Simulation summary

GW (G₀W₀@PBE) predicts that ordered Sc$_{0.75}$Al$_{0.25}$N (space group Cmmm) has a calculated smallest direct gap of 1.157 eV.
HSEsol predicts that ordered Ge$_{0.8}$Si$_{0.2}$ (space group I-4m2) (remark: doubtful: the step to a band edge, which was taken from another method's bands, may not hold here) has a calculated smallest direct gap of 0.873 eV. Measurements on Ge0.8Si0.2 (hexagonal (lonsdaleite, 2H) random alloy, P63/mmc) find a band gap of 0.57 eV (nanostructure, 4 K, photoluminescence).
PBE0 gives ordered Hg$_{0.5}$Cd$_{0.5}$Se$_{0.5}$Te$_{0.5}$ (space group R3m) a calculated smallest direct gap of 0.889 eV.
PBE0 predicts that ScLaB$_{2}$O$_{6}$ (space group R-3) (+1.5% [11-20] uniaxial strain, lateral dimensions fixed) has a calculated smallest direct gap of 7.396 eV.
vdW-DF-cx gives ScGe$_{2}$SbTe$_{5}$ (space group P3m1) ((0001) in-plane biaxial strain of +1.5%) a calculated smallest direct gap of 0.356 eV.
PBE0 gives ordered HgSe$_{0.5}$Te$_{0.5}$ (space group R3m) (remark: doubtful: the k-mesh, or the interpolation on it, may be too coarse) a calculated smallest direct gap of 0.442 eV.
PBE gives strontium magnesium fluoride (SrMgF$_{4}$) (space group Cmc2$_{1}$) ((001) in-plane biaxial strain of -1%) a calculated smallest direct gap of 6.804 eV.
PBEsol gives TiGeO$_{4}$ (space group P6$_{3}$mc) a calculated smallest direct gap of 4.363 eV.